Calculated properties

Within PBE0@PBE, zinc cadmium tungsten nitride (ZnCd$_2$WN$_4$) (Pc) (+1.5% biaxial strain in the (001) plane, other dimensions held) is found to have a computed smallest direct gap of 3.228 eV.
Si$_2$GeO$_6$ (C222) (-2% biaxial strain in the (001) plane) was studied in PBE, where its computed smallest direct gap equals 4.504 eV.
aluminum indium nitride (Al$_5$InN$_6$) (P31m) was studied in HSE06, where its computed smallest direct gap equals 4.198 eV.
A sheet of W$_3$S$_4$Se$_2$ (+4.5% biaxial strain in its plane) was studied in PW91, where its computed smallest direct gap equals 1.346 eV.
Within GLLB-SC, indium gallium aluminum phosphide (InGaAlP$_3$) (Cm) (+0.5% uniaxial strain along [010]) is found to have a computed smallest direct gap of 2.835 eV.
Rb3Na2Br5 (I4/mmm) (at 2 GPa) was studied in SCAN, where its computed smallest direct gap equals 4.667 eV.
Within PBE0, Ge$_9$Si (R3m) (-1% biaxial strain in the (0001) plane) (remark: doubtful: the k-mesh, or the interpolation on it, may be too coarse) is found to have a computed smallest direct gap of 1.631 eV.
low quartz (SiO$_2$) was studied in HSE03, where its computed smallest direct gap equals 7.562 eV. In the lab, SiO2 (P42/mnm) shows an optical gap of 8.75 eV (single crystal, 290 K, optical absorption threshold).
CuPt-ordered InGaAs$_2$ (R3m) (+4.5% biaxial strain in the (0001) plane) was studied in PBEsol (remark: doubtful: the gap is so narrow that the bands may be crossed or inverted), where its computed smallest direct gap equals 0.215 eV. When unstrained Ga0.5In0.5As (alloy, F-43m) is measured, the band gap is 0.81 eV.
Within HSEsol, 4H-ZnS (started as P63mc) is found to have a computed smallest direct gap of 3.387 eV. Experiment gives it a band gap of 3.85 eV (4H).
Pb3Nb2O8 (C2) (on the lattice of Pb3V2O8) was studied in HSE06, where its computed smallest direct gap equals 4.460 eV.
Within HSE06, sodium lithium oxide (Na$_3$LiO$_2$) (Pn-3m) is found to have a computed smallest direct gap of 4.001 eV.
Within PBE0@PBE, Sb$_4$Se$_3$SI$_4$ (Pm) is found to have a computed smallest direct gap of 2.640 eV.
lithium tantalum niobium oxide (Li$_2$TaNbO$_6$) (R-3) (+2% biaxial strain in the (0001) plane) was studied in HSE06@PBE, where its computed smallest direct gap equals 4.818 eV.
Within WC, a sheet of tungsten molybdenum selenide (WMoSe$_4$) (+2% biaxial strain in its plane) is found to have a computed smallest direct gap of 1.373 eV.
ScGaAl4N6 (Cm) (on the lattice of ScInAl4N6) was studied in PBE0, where its computed smallest direct gap equals 5.234 eV.
Within HSE06@PBE, corundum-type Ga$_2$O$_3$ (-1% biaxial strain in the (0001) plane) is found to have a computed smallest direct gap of 4.747 eV. In the lab, unstrained Ga2O3 (α (corundum), R-3c) shows a smallest direct gap of 5.3 eV.
Within B3LYP, cadmium zinc oxide (CdZnO$_2$) (R3m) (+3% uniaxial strain along [0001], other dimensions held) is found to have a computed smallest direct gap of 1.620 eV.
Within r2SCANh, thallium yttrium copper sulfide (TlY$_2$CuS$_4$) (Cmcm) is found to have a computed smallest direct gap of 2.025 eV.
AsI$_3$ (R-3) (+1.6% uniaxial strain along [1-100]) was studied in HSE06@PBE, where its computed smallest direct gap equals 2.887 eV.
hafnium zirconium oxide (Hf$_3$ZrO$_8$) (Amm2) was studied in PBEsol+U, where its computed smallest direct gap equals 4.383 eV.
FeSi-type OsSi (P213) (-2% biaxial strain in the (111) plane) was studied in GW (G₀W₀@PBE), where its computed smallest direct gap equals 0.791 eV. As measured, unstrained OsSi (cubic FeSi type, P213) has a band gap of 0.34 eV (300 K).
yttrium gallium nitride (YGaN$_2$) (P3m1) (at 3 GPa) was studied in HSE06, where its computed smallest direct gap equals 2.128 eV.
Within rev-vdW-DF2, lead vanadium oxide (PbV$_2$O$_6$) (C2/m) (+1.5% biaxial strain in the (001) plane, other dimensions held) is found to have a computed smallest direct gap of 2.100 eV. Measurements on unstrained PbV2O6 (Pnma) find a band gap of 2.6 eV.